DFT-PBEsol gives Ti2SiTe6 (No. 12) (+2% biaxial strain in the (001) plane) a calculated band gap of 0.0 eV.
DFT-PBE predicts that a sheet of PbCl2 has a hole mass (harmonic mean over directions) of 1.859 m_e.
vdW-DF gives Sr2HfSnO6 (I4/m) (-3% uniaxial strain along [110]) (remark: doubtful: the cells may be in different spin or electronic states, so their differences needn't come from the stated change) an electron effective mass of 0.49 electron masses.
GLLB-SC gives TaVO5 (No. 107) a calculated smallest direct gap of 1.337 eV.
DFT-PBEsol gives ScGaO3 (No. 12) (-3% uniaxial strain along [100]) a longest distance from O to its first shell of neighbours of 2.058 Å and a mean transverse strain of 0.860 %.
DFT-PBEsol predicts that SiWO5 (I4mm) has a calculated smallest direct gap of 1.735 eV.
rev-vdW-DF2 predicts that W4S3Se5 (P3m1) has a formation energy of -0.7 eV per atom.
DFT-PBEsol predicts that In2Si2O7 (No. 227) (at 6 GPa) has a hole mass (harmonic mean over directions) of 1.571 m_e.
When CsPbF3 (Pm-3m) is measured, the volume is 21.77 Å³/atom (diffraction). DFT-PBEsol gives cubic CsPbF3 (No. 221) a volume of 22 Å³ per atom.
DFT-PBEsol gives tetragonal MgF2 (+1% biaxial strain in the (001) plane) a strain normal to the (001) plane of -0.616 %.
HSE06@PBE gives a sheet of Hf4P2Se3OCl2 (remark: doubtful) an ionization energy of 5.5 eV.
DFT-r2SCAN predicts that Zn5Se4Te (No. 119) (remark: doubtful: it includes the strain energy of another functional's geometry) has a formation energy of -0.8 eV per atom.
DFT-PBE gives hexagonal InN (-0.75% biaxial strain in the (11-20) plane) an energy relative to the unstrained cell of 1.145 meV/atom and a mean in-plane stress, positive in tension of -1.518 GPa.
SevenNet-0 (machine-learned potential) predicts that InGaN2 (No. 115) (-3% biaxial strain in the (001) plane, other dimensions held) (remark: without LO-TO splitting) has a highest zone-center phonon of 636 cm⁻¹.
DFT (LDA) gives Ni2ZnGe (No. 225) an elastic constant C44 of 89.34 GPa and a Poisson's ratio (Hill average) of 0.395.
PW91 predicts that an isolated sheet of FeI2 has a density of states within about 0.2 eV of the Fermi level of 1.078 states/eV per atom, a spin polarisation near the Fermi level of -99.81 % and a largest spin moment on one atom of 3.305 μB.